When TiW2CN2 in P3m1 is calculated with PET-OMat-S (machine-learned potential), the lowest zone-centre optic mode frequency (negative when imaginary) is 104.2 cm⁻¹.
We ran DFT-PBEsol on LiScAlBiO<sub>6</sub> in #146 and found that its volume per atom is 11.0 A^3/atom.
When NaLiTe in F-43m is calculated with DFT-PBEsol, the bulk modulus K is 23 GPa.
When CsAuF5 in C2/m is calculated with DFT-r2SCAN, the density of electronic states g(E) within roughly 0.2 eV on either side of the Fermi level is 0.060 states/eV per atom, the G<sub>VRH</sub> is 9.87 GPa, the Young's modulus E in the Hill approximation is 25.58 GPa, the Voigt-Reuss-Hill Poisson ratio ν<sub>VRH</sub> is 0.296, the polycrystalline longitudinal sound velocity is 2.486 km/s and the transverse sound velocity v<sub>t</sub> of the polycrystalline aggregate is 1.338 km/s.
When Cd<sub>3</sub>MgSe<sub>4</sub> in #160 is calculated with r2SCAN+rVV10, the calculated lowest direct band-gap energy E<sub>dir</sub> is 1.363 eV.
We ran DFT-HSE06 on LaCo<sub>2</sub>Si<sub>2</sub> in #69 and found that its volume per atom is 15.8 A^3/atom. Experimentally, LaCo2Si2 (I4/mmm) has a volume of 16.27 Å³/atom (diffraction).
When MgAs<sub>2</sub>P<sub>2</sub> in #14 is calculated with BEEF-vdW, the volume per atom is 22.3 A^3/atom.
We ran rVV10 on ZrVNb<sub>2</sub>N<sub>4</sub> in #156 (on the lattice of ZrTaNb2N4) and found that its density of electronic states g(E) within roughly 0.2 eV on either side of the Fermi level is 0.318 states/eV per atom.
When Zr<sub>2</sub>PdGa in #123 is calculated with PBEsol+DMFT, the largest screened d-shell local moment in the paramagnetic phase is 0.024 μB, the largest equal-time local magnetic moment of any d shell is 0.801 μB and the quasiparticle mass enhancement is 1.008.
We ran DFT-r2SCAN on TaNbAs4 in Cm and found that its E<sub>form</sub> is -0.58 eV/atom.
We ran DFT-r2SCAN on SrLaPd<sub>2</sub> in #123 and found that its phonon resistivity ρ<sub>ph</sub> perpendicular to c at T = 300 K is 17.32 μΩ cm, its c-axis resistivity due to electron-phonon scattering at 300 K is 20.95 μΩ cm, its EPC constant λ is 0.279 and its mean free path of electrons at 300 K is 10.41 nm.
When Nb<sub>3</sub>V<sub>2</sub>Ge in #65 is calculated with BLYP, the calculated E<sub>g</sub> is 0.00 eV.
We ran PET-MAD-S 1.6+D3(BJ) (machine-learned potential) on Hg<sub>4</sub>SeSPo<sub>2</sub> in #82 and found that its E<sub>form</sub> is -0.09 eV/atom.
When CoBi<sub>2</sub>O<sub>6</sub> in #162 (+0.8% uniaxial strain along [0001]) is calculated with HLE17, the net magnetization is 0.33 μB/atom.
When KH<sub>2</sub>N in #8 is calculated with HISS+SOC, the volume per atom is 13.8 A^3/atom. Experimentally, KH2N (P21/m) has a volume of 13.86 Å³/atom (diffraction).
When cubic Sr<sub>2</sub>Si in #225 is calculated with DFT-HSE06, the calculated lowest direct band-gap energy E<sub>dir</sub> is 0.777 eV.
We ran HSE03 on Nb<sub>5</sub>Ru in #123 and found that its calculated E<sub>g</sub> is 0.00 eV.
We ran DFT-HSE06 on Nb4MoWC2N4 in Cm and found that its density of electronic states g(E) within roughly 0.4 eV on either side of the Fermi level is 0.112 states/eV per atom, its G<sub>VRH</sub> is 251.3 GPa, its Young's modulus E in the Hill approximation is 610.9 GPa, its Γ-point frequency of the computational cell's topmost phonon branch is 678.9 cm⁻¹, its mixing energy relative to Nb<sub>2</sub>WCN<sub>2</sub> and Nb<sub>2</sub>MoCN<sub>2</sub> in the Amm2 structure is -1.543 meV per atom and its Voigt-Reuss-Hill Poisson ratio ν<sub>VRH</sub> is 0.215.
We ran SevenNet-0 (machine-learned potential) on MgCd2ZnSO3 in Pm (+1.6% uniaxial strain along [010], other dimensions held) (remark: without LO-TO splitting) and found that its maximum zone-center phonon frequency (no LO-TO splitting) is 477 cm⁻¹.
We ran DFT-PBEsol on Li<sub>3</sub>SbSeS<sub>3</sub> in #8 and found that its volume per atom is 22.1 A^3/atom.
When N<sub>2</sub>O in #62 is calculated with HSE06+D3, the calculated E<sub>g</sub> is 7.61 eV.
We ran DFT-PBEsol on BaSrMoWO<sub>8</sub> in #119 and found that its G<sub>VRH</sub> is 19.24 GPa, its Young's modulus E in the Hill approximation is 52.31 GPa, its C<sub>11</sub> is 113.5 GPa, its C<sub>12</sub> is 22.79 GPa, its C<sub>13</sub> is 37.46 GPa and its C<sub>33</sub> is 142.1 GPa.
When AsSeBr in #156 is calculated with rev-vdW-DF2 (remark: without LO-TO splitting), the maximum zone-center phonon frequency (no LO-TO splitting) is 255 cm⁻¹.
When BaSrBi2O2Se3 in Cm is calculated with DFT-r2SCAN, the volume per atom is 25.9 A^3/atom.
When YScAg<sub>4</sub> in #12 (+0.5% biaxial strain in the (010) plane) is calculated with DFT-PBEsol (remark: without LO-TO splitting), the maximum zone-center phonon frequency (no LO-TO splitting) is 223 cm⁻¹.
We ran BLYP on Ge<sub>3</sub>Si in #51 and found that its lowest zone-centre optic mode frequency (negative when imaginary) is 69.68 cm⁻¹.
When CsAlBiH in #156 is calculated with r2SCANh, the calculated E<sub>g</sub> is 1.38 eV.
We ran PET-MAD-S 1.6 (machine-learned potential) on Hf5Zn in P-62m (remark: without LO-TO splitting) and found that its maximum zone-center phonon frequency (no LO-TO splitting) is 148 cm⁻¹.
We ran DFT-r2SCAN on CaZr<sub>2</sub>Pd<sub>2</sub> in #139 and found that its density of electronic states g(E) within roughly 0.2 eV on either side of the Fermi level is 0.506 states/eV per atom, its Drude plasma energy ħω_p averaged over directions is 2.919 eV, its Drude ħω_p (ab-plane component) is 2.879 eV, its ω<sub>p</sub> ∥ c is 2.998 eV, its ⟨ρλ⟩ (orientational average) is 24.90 10⁻¹⁶ Ω m² and its bulk resistivity × MFP, basal plane is 26.32 10⁻¹⁶ Ω m².
We ran WC on In<sub>5</sub>AlAs<sub>3</sub>Bi<sub>3</sub> in #156 (remark: doubtful: it includes the strain energy of another functional's geometry) and found that its E<sub>form</sub> is -0.04 eV/atom.
We ran DFT-PBEsol on hexagonal diamond Si and found that its G<sub>VRH</sub> is 60.71 GPa, its Young's modulus E in the Hill approximation is 149.8 GPa, its C<sub>11</sub> is 185.8 GPa, its C<sub>12</sub> is 53.84 GPa, its C<sub>13</sub> is 38.55 GPa and its C<sub>33</sub> is 211.7 GPa. Experiment gives Si (Fd-3m) a shear modulus of 66.6 GPa (isotropic aggregate from single-crystal elastic data). Experiment gives Si (diamond cubic, Fd-3m) a Young's modulus of 179 GPa (298 K).
We ran DFT-r2SCAN on InSe in I4/mmm and found that its density of electronic states g(E) within roughly 0.2 eV on either side of the Fermi level is 0.204 states/eV per atom and its mean Fermi velocity ⟨v<sub>F</sub>⟩ is 3.132 10⁵ m/s.